First-principles data

C14 Laves phase CaLi2 (P63/mmc); DFT (PBEsol); energy of formation: -0.02 eV/atom; vs experiment: formation enthalpy = -8.701 kJ/mol (solution calorimetry in liquid Sn)